Calculated properties

GGA-PBEsol gives Sc4SnN2Se [P-6m2] (on the lattice of Sc4SnC2Se) a calculated E_gap of 0.0 eV.
HSE predicts that ordered Mg0.4Zn0.6S [R3m] ([1-100]–[11-20] shear strain: +3.38%) has a calculated E_gap of 3.4 eV.
MGGAC gives BeZn4Se5 [I-4] a calculated E_gap of 3.2 eV.
DD-r²SCANH gives γ-TaNO ((100) in-plane biaxial strain of -2.4%) a calculated E_gap of 3.7 eV. When unstrained TaNO (C2/m) is measured, the band gap is 2.03 eV (powder, optical).
r²SCAN gives Na2LiSb [Fm-3m] a calculated E_gap of 1.1 eV.
HSE12s predicts that YFeAl2 [Cmcm] (remark: doubtful: the cell isn't fully relaxed) has a calculated E_gap of 0.0 eV.
r²SCAN gives Hf4CN [Cmmm] a calculated E_gap of 0.0 eV.
HSE gives Hf2ZrCN2 [I4/mmm] a calculated E_gap of 0.0 eV.
HSE predicts that Zr2MoPd [P4/mmm] (same cell size and shape as Ti2MoPd) has a calculated E_gap of 0.0 eV.
HSE gives CaZnAl [Imma] a calculated E_gap of 0.0 eV.
HSE predicts that ordered TiGe0.5Si1.5 [C2] has a calculated E_gap of 0.0 eV.
HSE gives FeSi (iron monosilicide) [P6/mmm] (same cell size and shape as FeGe) a calculated E_gap of 0.0 eV. Experiment gives unstrained FeSi (cubic B20, P213) a band gap of 0.07 eV (single crystal, infrared reflectivity).
PBE0 gives Al4C2SSe [I-4] a calculated E_gap of 3.0 eV.
GGA-PBEsol predicts that Ti3Pt [Pm-3n] ((111) in-plane biaxial strain of +2%) has a calculated E_gap of 0.0 eV. When unstrained Ti3Pt (Pm-3n) is measured, the band gap is 0 eV (a metal, no gap).
DD-RSH-CAM gives Lu2Hf2O5Se2 [I4/mmm] a calculated E_gap of 3.7 eV.
r²SCAN+SOC predicts that LaCuP [I41md] (same cell size and shape as LaRhP) has a calculated E_gap of 0.0 eV.
HISS+SOC predicts that MoNi2 [Cmcm] (same cell size and shape as MoRh2) has a calculated E_gap of 0.0 eV.
HSE gives Mo2Si3C5 [R3m] (+2% biaxial strain in the (0001) plane) a calculated E_gap of 0.0 eV.
HSE predicts that MgHg3O4 [P-4m2] has a calculated E_gap of 0.0 eV.
HSE predicts that Sr4OSe3 [R-3m] has a calculated E_gap of 3.0 eV.
GGA-PBEsol predicts that Sr3BaS4 [Pm-3m] has a calculated E_gap of 2.1 eV.
r²SCAN0 predicts that hexagonal delafossite ScCuO2 has a calculated E_gap of 4.7 eV. Experimentally, ScCuO2 (phase not stated) has a band gap of 3.5 eV.
r²SCAN gives NbW2Mo9 [Immm] ((010) in-plane biaxial strain of -1.5%) a calculated E_gap of 0.0 eV.
SOGGA predicts that MgZn3S3Se [R3m] has a calculated E_gap of 2.0 eV.
PBEsol+U predicts that ZnTiO3 (zinc metatitanate) [P-1] has a calculated E_gap of 3.8 eV. Measurements on ZnTiO3 (R-3) find a band gap of 3.06 eV.
r²SCAN+D3(BJ)-ATM predicts that ordered Sc0.4In0.2Al0.4N [C2/m] has a calculated E_gap of 2.2 eV.
HSE gives Tl2GaAl2N5 [I-4m2] a calculated E_gap of 1.0 eV.
DD-RSH-CAM+SOC predicts that TlGaO2Cl2 [C2/c] has a calculated E_gap of 4.1 eV.
GGA-PBEsol gives NbV3Ni8 [Immm] (+1% equibiaxial strain in (001), other strain components zero) a calculated E_gap of 0.0 eV.
HISS gives NbNi [P4/mmm] a calculated E_gap of 0.0 eV.
PBEsol0 predicts that Pb3Hg2SeTe4 [R-3m] has a calculated E_gap of 0.4 eV.
LDA gives Ge3SeS5 [R3] a calculated E_gap of 0.3 eV.